Computed values

Compound & Symmetry & Case & Theory & Remark & Result & expt. \\
\hline
NbP & I41md, no. 109 & - & PET-OMAD-S (machine-learned potential) & - & bulk modulus 177 GPa & bulk modulus 207 GPa (synchrotron XRD in a diamond anvil cell) \\
SSeW & P3m1, no. 156 & - & DFT (LDA) & - & mean electron effective mass 0.51 electron masses & - \\
MoP & P-6m2 & -0.8% uniaxial strain along [0001] & DFT-r2SCAN & - & density of states within about 0.2 eV of the Fermi level 0.388 states/eV per atom; mean Fermi velocity 6.192 10⁵ m/s; energy relative to the unstrained cell 1.237 meV/atom; uniaxial stress, positive in tension -3.365 GPa & - \\
Hf3TiAl2C2 & P3m1 & -1.5% biaxial strain in the (10-10) plane & DFT-r2SCAN & - & lattice constant c 13.96 Å; density 8.857 g/cm³; mean distance to the nearest neighbour 2.374 Å; shortest distance from Hf to its first shell of neighbours 2.225 Å; longest distance from Hf to its first shell of neighbours 2.253 Å; strain normal to the (10-10) plane 0.672 % & - \\
alpha-quartz O2Si & - & +1% biaxial strain in the (0001) plane, other dimensions held & PBE+D4 & doubtful: the differences between the cells may be largely numerical noise or rounding & hole mass (harmonic mean over directions) 3.229 m_e & - \\
ordered In0.5Ga1.5O3 & R3, no. 146 & +1.5% uniaxial strain along [0001] & GW (G₀W₀@PBE) & - & theoretical smallest direct gap 3.812 eV & In0.5Ga1.5O3 (alloy, monoclinic beta-Ga2O3 type (dominant), C2/m): band gap 4.55 eV (film) \\
BaMg2P2 & P-3m1 & +1.5% biaxial strain in the (0001) plane & DFT-PBEsol & without LO-TO splitting & highest zone-center phonon frequency 303 cm⁻¹ & - \\
rhombohedral GeTe & - & - & optB88-vdW & - & lowest optical phonon at the zone centre (negative if imaginary) 118.9 cm⁻¹ & - \\